Computed values

With GGA-PBEsol, we obtain for YMo4N5 in P4/mmm (-3% uniaxial strain along [001]) a volume per atom of 17.4 Å3/atom.
With GGA-PBE, we obtain for NiAgAl2 in R3m (-3% biaxial strain in the (0001) plane) a volume per atom of 14.5 Å3/atom.
With r²SCAN, we obtain for PdPtMg2 in No. 225 (+1% [111] uniaxial strain) a volume per atom of 15.6 Å3/atom.
With GGA-PBEsol, we obtain for cubic perovskite ScLaO3 in Pm-3m a volume per atom of 13.1 Å3/atom. In the lab, ScLaO3 (Pnma) shows a volume of 13.31 Å³/atom (diffraction).